Simulation summary

GGA-PBEsol gives GaO3Sc [P63/mmc, hexagonal] (-2.4% biaxial strain in the (11-20) plane) a calculated E_g of 3.0 eV. HSE gives PtS3SeSn [P3m1, trigonal] (-0.8% biaxial strain in the (0001) plane) (remark: doubtful: the step to a band edge, which was taken from another method's bands, may not hold here) a calculated E_g of 1.3 eV. TPSS predicts that YNbO4 [Imm2] has a calculated E_g of 3.9 eV. As measured, YNbO4 (C2/c) has a band gap of 4.1 eV (powder, absorption edge and luminescence excitation). GGA-PBE predicts that Cd2HgZnS4 [P3m1] (-1% uniaxial strain along [11-20]) has a calculated E_g of 0.5 eV. HSE predicts that Ba2TiSi2O8 [P4bm] has a calculated E_g of 6.0 eV. HSE06+D3(BJ) predicts that AgLaOTe [P3m1, trigonal] has a calculated E_g of 0.4 eV. GW (G0W0 from PBE) gives GaN (+1% biaxial strain in the (0001) plane) a calculated E_g of 3.0 eV. As measured, unstrained GaN (P63mc) has a band gap of 3.44 eV (direct). r²SCAN predicts that C5Hf3W3 [Cm, monoclinic] (+1% biaxial strain in the (001) plane) has a calculated E_g of 0.0 eV.